DFT (LDA) gives a Se-on-P substitution (Se_P) (site 5 of 5) in tantalum tungsten molybdenum phosphide TaWMo3P5 in P3m1, No. 156 (6.67% Se-doped) a DOS within ~0.4 eV of E_F of 0.420 states/eV per atom.
DFT-r2SCAN predicts that a neutral vacancy on the Nb sublattice (V_Nb) in NbS3SeTa in P3m1, No. 156 (24 atoms per supercell) has a DOS within ~0.4 eV of E_F of 0.589 states/eV per atom.
DFT (LDA) gives a neutral vacancy on the Nb sublattice (V_Nb) in CNb2P MAX phase (32 atoms per supercell) a DOS within ~0.4 eV of E_F of 0.282 states/eV per atom.
DFT-PBEsol predicts that a Pb-on-Bi substitution (Pb_Bi) in anti-ThCr2Si2-type BiLa2O2 (1/5 substitution) has a DOS within ~0.4 eV of E_F of 0.210 states/eV per atom.
DFT (LDA) gives the tin silicide SnSi5 in P-3m1, No. 164 a DOS within ~0.4 eV of E_F of 0.085 states/eV per atom.
DFT-PBEsol gives neutral Ni on the Al site (Ni_Al) in Ru-Ni-Al compound RuNiAl2 in P4/mmm, No. 123 (32 atoms per supercell) a DOS within ~0.4 eV of E_F of 0.462 states/eV per atom.
DFT-PBE predicts that tetragonal diiron arsenide has a DOS within ~0.4 eV of E_F of 0.981 states/eV per atom, an electron spin polarization in an energy window around E_F of -53.69 % and a largest single-site spin moment (m_max) of 2.499 Bohr magnetons. Measurements on it find an ordered moment of 2.05 μB (for Fe, on the Fe site with the larger moment).
DFT-PBEsol gives GeSi7Ta2W2 in Cm, No. 8 a DOS within ~0.4 eV of E_F of 0.237 states/eV per atom.